DFT results

According to r²SCAN+rVV10, LuAlO3 [Pnma] has an average volume per atom of 9.8 Å^3/atom.
According to r2SCAN meta-GGA, Na3InP2 [P2_1/c, #14] has an average volume per atom of 21.9 Å^3/atom. Experiment gives Na3InP2 (P21/c) a volume of 22.15 Å³/atom (diffraction).
At the r2SCAN meta-GGA level, CaIn3 [P6_3/mmc, #194] (no spin) shows an average volume per atom of 25.9 Å^3/atom.
At the r2SCAN meta-GGA level, Be2ThSe4 [Cccm, #66] shows a magnetization M of 0.00 Bohr magnetons per atom.
According to r²SCAN+rVV10, K3(BH4)Cl2 [I-4m2, #119] has an average volume per atom of 19.2 Å^3/atom.
At the r2SCAN meta-GGA level, LiAg3 [I4/mmm, #139] shows an enthalpy of formation of -0.12 eV per atom.
At the r2SCAN meta-GGA level, Na4AgAu [P4/mcc] shows a ρph(300 K) along the best-conducting direction (r2SCAN) of 2.40 μΩ·cm, a resistivity ratio of the least conductive to the most conductive direction at the r2SCAN level of 4.87, a r2SCAN electron-phonon resistivity at 77 K in the Ziman approximation of 1.06 μΩ·cm, a phonon-limited temperature coefficient of resistivity α (r2SCAN, 300 K) of 0.345 % per K, a r2SCAN Drude scattering time τ at room temperature of 29.1 fs and a r2SCAN plasma frequency of 5.75 eV.
At the DFT (PBEsol) level, CaPb2AuO6 [Cmmm] (wavelength: 633, thickness: 200) shows a CIE 1976 colour parameter b* of -4, a CIELAB chroma C*ab of 5, a solar absorptivity of a planar surface of 73 %, a visible light transmittance of a film 200 nm thick of 5 %, a hyperbolic bandwidth of 0.58 eV and a difference in reflectivity between polarization directions at a wavelength of 633 nm of 12 points.
At the r²SCAN, of the electrons alone, at long wavelengths level, Cs2Mg3W4O16 [I-42d, #122] shows a refractive index n of 1.595 and a birefringence of 0.028.
According to r2SCAN meta-GGA, Pb2ScSbO6 [R3, #146] has a low-frequency dielectric constant of 108.5.
At the r2SCAN meta-GGA level, LuO [Fm-3m] shows a magnetization M of 0.00 Bohr magnetons per atom.
According to r2SCAN meta-GGA, La2AlO3N [I4mm, #107] has a density ρ of 6.71 g/cm³, an energy relative to the most stable decomposition products of 48 meV per atom and an atomization energy per atom of 6.59 eV per atom.
At the r²SCAN+rVV10 level, LiNO3 [R-3c, #167] shows an enthalpy of formation of -1.09 eV per atom. As measured, it has a formation enthalpy of -482.3 kJ/mol (trigonal, 298 K).
According to DFT (PBEsol), Nb2C [P-3m1, #164] has a constant-volume pressure rise per kelvin at room temperature from DFT-PBEsol of 3.06 MPa/K and a PBEsol magnitude of the mean linear thermal expansivity at room temperature of 4.5 ×10⁻⁶ K⁻¹.
At the r²SCAN+rVV10 with independent particles and HSE06's gap, at 589 nm level, Na4ZnPCl3 [P-3m1] shows a refractive-index anisotropy Δn at 589 nm (when below the direct energy gap) of 0.362 and an index of refraction at λ = 589 nm (if hν is below the direct bandgap) of 2.15.
According to r2SCAN meta-GGA, PdIn3 [P4/mmm, #123] has a magnetization M of 0.00 Bohr magnetons per atom.